Simulation summary

At the PBE0@PBE level, Cd2PI (space group R3m) shows a calculated smallest valence-to-conduction band gap at the same k-point of 1.490 eV. At the PET-OMAD-S (machine-learned potential) level, InGaAlP3 (space group P3m1) (+4.5% shear, axes [0001] and [11-20]) shows a strain energy per atom of 4.359 meV per atom and a shearing stress (τ) of 1.426 GPa. At the r2SCANh level, Sr3SiSe (space group P3m1) (P = 4 GPa) shows a calculated band gap of 1.22 eV. At the r2SCAN meta-GGA level, Hg2NI (space group R3m) (P = 2 GPa) shows a V/N of 25.1 A^3/atom. According to PET-MAD-S 1.6+D3(BJ) (machine-learned potential), nevskite (BiSe) (space group P-3m1) (-1.6% biaxial strain in the (0001) plane) has a strain energy per atom of 2.843 meV per atom and a half-trace of the in-plane stress tensor (compression negative) of -0.966 GPa. At the DFT (PBEsol) level, Na3InF6 (space group Fm-3m) (at 20 GPa) shows a calculated band gap of 5.29 eV. In experiments on SiO2 (C2221), a = 5.034, b = 8.755, c = 8.212 Å (diffraction, on the paper's own axes). According to DFT (PBEsol), orthorhombic tridymite (SiO2) (space group C2221) (+1.5% uniaxial strain along [010]) (remark: doubtful) has a length of lattice vector c of 8.295 Å and an average transverse strain of -0.084 %. According to r2SCAN meta-GGA, AlGaHfMoO8 (space group Cm) (+1.2% (010) biaxial strain) has a V/N of 12.4 A^3/atom. According to DFT (PBEsol), FeCoNi2 (space group Pmm2) (-1% (001) biaxial strain) has a calculated band gap of 0.00 eV. At the r2SCAN+D3(BJ) level, GaB5As6 (space group Pmm2) (under uniaxial strain of -3% in the [001] direction) shows a strain energy per atom of 9.227 meV per atom and a uniaxial stress (tension positive) of -6.474 GPa. According to DFT (PBEsol), InGa2Al3N6 (space group P3m1) (under uniaxial strain of -3% in the [0001] direction) has a me* of 0.26 m_e. At the WC level, PtPd4CoSi3 (space group Pm) (+2.25% shear strain between [001] and [010]) shows a density of states within about 0.2 eV of the Fermi energy of 0.458 states/eV per atom, a spin polarization ratio near the Fermi energy of -41.60 % and a maximum site-projected spin moment of 0.883 Bohr magnetons. According to PET-OMat-S (machine-learned potential), TiSiC2 (space group P6_3mc) has a C44 of 57.64 GPa, a νH of 0.306, a longitudinal sound speed in the polycrystalline material of 9.054 km s⁻¹, a shear sound speed (polycrystalline) of 4.783 km s⁻¹ and a Debye temperature from elastic constants of 697.1 K. According to rev-vdW-DF2, ordered MoSe0.5Te1.5 (space group P3m1) (+2.4% (0001) biaxial strain) has a lattice parameter a of 3.559 Å, a length of lattice vector c of 13.63 Å, a crystal density of 7.260 g/cm3, a mean distance to the closest neighbouring atom of 2.689 Å, a min. Te–1NN distance of 2.734 Å and a longest Te–X distance (X = first-shell neighbor) of 2.746 Å. In the lab, Mn4N (Pm-3m) shows an ordered moment of 3.85 μB (perovskite type, for Mn, Mn(e) site, antiparallel to Mn(f)). According to DFT (PBEsol), Mn4N (space group Pm-3m) (remark: doubtful) has a density of states within about 0.2 eV of the Fermi energy of 0.967 states/eV per atom, a spin polarization ratio near the Fermi energy of 59.44 % and a maximum site-projected spin moment of 3.049 Bohr magnetons. At the DFT (PBE) level, RuCoNi2Si8 (space group Cm) (+1.8% shear, axes [100] and [010]) shows a mean distance to the closest neighbouring atom of 2.336 Å, a min. Si–1NN distance of 2.313 Å and a longest Si–X distance (X = first-shell neighbor) of 2.970 Å. At the HSE06@PBE level, ordered W0.5Mo0.5SeTe (space group P-6m2) (under uniaxial strain of +0.75% in the [1-100] direction) shows a calculated smallest valence-to-conduction band gap at the same k-point of 1.126 eV. According to DFT (PBE), LiAgMn2O4 (space group P2/m) (ferromagnetic (100) planes stacked antiferromagnetically) has a maximum site-projected spin moment of 3.577 Bohr magnetons and a ΔE vs. FM start of -3.95 meV per Mn atom. At the LAK level, ordered Sc0.5Ga0.5N (space group R-3m) shows a V/N of 10.7 A^3/atom. According to DFT (PBE), Ga4AsBi3 (space group Amm2) has a density of states within about 0.2 eV of the Fermi energy of 0.129 states/eV per atom. According to revTPSS, MoP (space group Fm-3m) (remark: doubtful: it includes the strain energy of another functional's geometry) has a ΔHf of 0.01 eV/atom. In the lab, ZrGa3 (I4/mmm) shows a volume of 17.21 Å³/atom (diffraction). At the DFT (PBEsol) level, ZrGa3 (space group I4/mmm) shows a V/N of 16.9 A^3/atom. According to PET-OMat-S (machine-learned potential), MgZn2O3 (space group P3m1) (+0.75% (0001) biaxial strain) has a strain energy per atom of 0.893 meV per atom and a half-trace of the in-plane stress tensor (compression negative) of 1.532 GPa. When InS (Pnnm) is measured, a = 4.451, b = 10.65, c = 3.946 Å (orthorhombic, single crystal, 275 K, single-crystal X-ray diffraction, on the paper's own axes) and the density is 5.18 g/cm³. According to DFT (PBEsol), orthorhombic InS (space group Pnnm) has a lattice parameter a of 4.367 Å, a unit-cell edge length b of 10.66 Å, a length of lattice vector c of 3.942 Å, a crystal density of 5.317 g/cm3 and a mean distance to the closest neighbouring atom of 2.514 Å.